SevenNet-0 (machine-learned potential) gives Fe₃TeO₆ (R3) (-0.75% uniaxial strain along [0001]) a V/N of 12 Å³/atom.

rVV10 gives TaW6 (I4/mmm) (remark: doubtful: it includes the strain energy of another functional's geometry) a formation energy of -0.1 eV per atom.

GW (G0W0@LDA) gives the scandium indium gallium nitride ScInGaN₃ (P3m1) a calculated band gap of 2.6 eV.

WC predicts that the gallium indium oxide GaInO₃ (R3c) (+1.5% biaxial strain in the (0001) plane) has an electron band mass of 0.15 mₑ.

PBE predicts that Ti2RuIrO8 (Cmm2) (-2% uniaxial strain along [010]) has a density of states within about 0.4 eV of the Fermi energy of 0.428 states/eV per atom, a spin polarisation of the electronic states near the Fermi level of -1.98 %, a largest single-site spin moment (m_max) of 0.539 Bohr magnetons, an E_strained − E_unstrained of 4.466 meV per atom and a uniaxial stress (+ tensile, − compressive) of -6.341 GPa.

Stillinger-Weber (force field) gives Zn₆S₅Se (P4̄m2) (+3% uniaxial strain along [110]) an E_strained − E_unstrained of 3.392 meV per atom and a uniaxial stress (+ tensile, − compressive) of 1.810 GPa.

PBEsol predicts that the palladium nickel platinum germanide Pd₂NiPtGe₄ (Pm) has a density of states within about 0.2 eV of the Fermi energy of 0.284 states/eV per atom.

rev-vdW-DF2 gives the niobium zirconium sulfide NbZr₂S₆ (P3̄m1) (at 3 GPa) a calculated band gap of 0.0 eV.

PBEsol predicts that MgAg₃ intermetallic (Pm3̄m) (on the lattice of MgPd3) has a single-crystal elastic constant C44 of 86.00 GPa, a Poisson's ratio (Voigt–Reuss–Hill average) of 0.367, a polycrystalline longitudinal sound velocity of 5.083 km/s, an isotropic aggregate VS of 2.326 km/s and a Debye temperature derived from elastic moduli of 317.2 K.

Experimentally, CdO (Fm-3m) has an optical gap of 2.3 eV (direct). r2SCAN+D4 gives rock-salt cadmium monoxide (remark: doubtful: so small a gap may close between the k-points) a calculated band gap of 0.1 eV.

SevenNet-l3i5 (machine-learned potential) gives Mn2PAs (P-6m2) a single-crystal elastic constant C44 of 90.58 GPa, a Poisson's ratio (Voigt–Reuss–Hill average) of 0.298, a polycrystalline longitudinal sound velocity of 5.232 km/s, an isotropic aggregate VS of 2.806 km/s and a Debye temperature derived from elastic moduli of 382.1 K.

LAK gives PbVNSb (P3m1) a net magnetization of 0.3 μB/atom.

Experimentally, ScS (Fm-3m) has a volume of 17.23 Å³/atom (diffraction). LDA+SOC predicts that NaCl-type scandium monosulphide has a V/N of 17 Å³/atom.

GFN1-xTB (tight binding) gives boron nitride (P6̄m2) (+3% uniaxial strain along [11-20]) an E_strained − E_unstrained of 18.97 meV per atom and a uniaxial stress (+ tensile, − compressive) of 21.52 GPa.

MACE-MPA-0 (machine-learned potential) predicts that ordered Ge₀.₅₆₂₅Si₀.₄₃₇₅ (P3m1) (+0.5% biaxial strain in the (10-10) plane) has an E_strained − E_unstrained of 0.556 meV per atom and an average in-plane stress (σxx + σyy)/2 (tensile > 0) of 0.808 GPa.

PBE gives rock-salt sodium fluoride (Fm3̄m) (+1.5% shear strain between [001] and [110]) a mean nearest-neighbour distance of 2.358 Å, a minimum first-shell coordination distance d_min of Na of 2.358 Å and a distance from sodium to the furthest atom in its first coordination sphere of 2.358 Å.

optB88-vdW predicts that Sc₂TiSiO₇ (Cm) (+1% uniaxial strain along [100]) (remark: doubtful) has a hole effective mass (harmonic mean over directions) of 5.259 mₑ.

rev-vdW-DF2 predicts that the zinc lead oxide ZnPbO₂ (P4mm) has a calculated Eg^dir of 1.115 eV.

PBEsol gives LaFe₅ intermetallic (P6/mmm) a density of states within about 0.2 eV of the Fermi energy of 1.193 states/eV per atom, a spin polarisation of the electronic states near the Fermi level of -16.00 % and a largest single-site spin moment (m_max) of 2.054 Bohr magnetons.

PBEsol gives ScTaO4 (Cmc21) (at 6 GPa) a distance from oxygen to the furthest atom in its first coordination sphere of 2.167 Å and a relative volume change of -5.468 %.

PBE gives the lithium tantalum sulfide Li₅TaS₅ (C2/m) an average S-site bond length (first coordination sphere) of 2.497 Å.

Experimentally, Li3Sb (phase not stated) has a density of 3.2 g/cm³ (290 K). PBEsol gives trilithium antimonide (P4/mmm) a density ρ of 3.302 g/cc, a mean nearest-neighbour distance of 2.931 Å, a lattice parameter a of 4.145 Å, a lattice constant c of 4.174 Å and an average of the 12 shortest interatomic distances from the Li site of 2.938 Å.

r2SCAN gives the potassium cadmium antimonide KCdSb (P4/nmm) (-0.75% uniaxial strain along [110]) an average lateral strain of 0.217 %.

Experiment gives Mn (α, I-43m) a bulk modulus of 120 GPa. r2SCAN+rVV10 gives elemental manganese (Fm3̄m) (remark: doubtful) a bulk modulus B0 of 315 GPa.

PBE gives AgNi₂Al intermetallic (P3m1) (-2.4% biaxial strain in the (10-10) plane) a net magnetization of 0.1 μB/atom.

PBE gives a two-dimensional crystal of ReWS₃Se (on the lattice of NbWS3Se) (remark: doubtful) a work function of 4.4 eV.

PBE+D3(BJ) predicts that Mo₃ReS₆Se₂ (P3m1) (+4.5% biaxial strain in the (0001) plane) has a lattice strain perpendicular to the (0001) planes of -2.323 %.

RPBE gives TiNbCl6 (Fm-3m) a bulk modulus B0 of 49 GPa.

In the lab, Cs2LiYCl6 (Fm-3m) shows a band gap of 7.5 eV (estimate from optical spectroscopy). HSE06@PBE gives elpasolite Cs2LiYCl6 (Fm-3m) a calculated Eg^dir of 6.537 eV.

PBEsol gives ordered Na₀.₄Li₀.₆F (I4/mmm) (+1.5% biaxial strain in the (001) plane) a lattice parameter a of 3.151 Å, a lattice constant c of 20.86 Å, a density ρ of 2.595 g/cc, a mean nearest-neighbour distance of 1.987 Å, a minimum first-shell coordination distance d_min of Na of 2.198 Å and a distance from sodium to the furthest atom in its first coordination sphere of 2.375 Å.

As measured, CoB (Pnma) has a volume of 7.86 Å³/atom (diffraction). rev-vdW-DF2 gives cobalt monoboride (Cmcm) a V/N of 8 Å³/atom.

r2SCAN gives Ta₃VN₄O₄ (Cm) (+3% uniaxial strain along [010]) a lattice parameter a of 12.72 Å, a b-axis length of 3.972 Å, a lattice constant c of 6.544 Å, a density ρ of 7.500 g/cc, a mean nearest-neighbour distance of 1.902 Å and a minimum first-shell coordination distance d_min of Ta of 1.863 Å.